First-principles data

compound	space group	system	theory	remark	result	observed
In2ScAlN4	R3m	-1% biaxial strain in the (0001) plane	SevenNet-0 (machine-learned potential)	-	total energy per atom referenced to zero strain 2.700 meV per atom; average of the two in-plane principal stresses (tension taken as positive) -3.753 GPa	-
TlSe-type In₀.₅Ga₀.₅Se	No. 140	-1.5% biaxial strain in the (110) plane	PET-OMat-S (machine-learned potential)	-	total energy per atom referenced to zero strain 2.193 meV per atom; average of the two in-plane principal stresses (tension taken as positive) -0.931 GPa	-
ordered AlSe₀.₅S₀.₅	No. 187	-1.6% biaxial strain in the (0001) plane	PBE+D3(BJ)	without LO-TO splitting	highest Γ-point phonon frequency 495 cm^-1	-
CaMoS₂Cl	No. 119	-	DFT (LDA)	-	E_form -1.2 eV/atom	-
BaMnSb₂	No. 139	at 4 GPa	DFT-PBEsol	-	V/N 27 Å³ per atom	BaMnSb2 (I4/mmm) at ambient pressure: volume = 31.22 Å³/atom (diffraction)
Ga₄P₂AsSb	No. 38	+3% uniaxial strain along [100]	DFT (r2SCAN)	-	unit-cell parameter a 4.132 Å; length of lattice vector b 8.023 Å; unit-cell edge length c 11.23 Å; density 4.795 g cm⁻³; avg. NN distance rNN 2.432 Å; shortest Sb–X distance (X in the first shell) 2.573 Å	-
Se₃Cl₂	No. 14	+1.2% uniaxial strain along [100]	r2SCAN+D3(BJ)	-	unit-cell parameter a 7.048 Å; length of lattice vector b 7.942 Å; unit-cell edge length c 10.86 Å; density 3.876 g cm⁻³; avg. NN distance rNN 2.302 Å; shortest Se–X distance (X in the first shell) 2.221 Å	-
Ti₃Mo₃Si₅	No. 8	-	DFT-PBEsol	-	E_form -0.1 eV/atom	-
ordered Ga₀.₂₅Al₀.₇₅N	No. 115	-1.2% biaxial strain in the (110) plane	DFT (r2SCAN)	-	electron band mass 0.38 m_e	-
Ti₃Co₃Ge₂Si	No. 189	-	DFT-PBE	-	magnetic moment per atom 0.0 Bohr magnetons per atom	-
rock-salt ZrN	Fm-3m	-	DFT (LDA)	-	incompressibility 284 GPa	bulk modulus = 248 GPa
PbSnHf₂O₆	No. 123	at 3 GPa	DFT-PBEsol	-	computed band gap 2.0 eV	-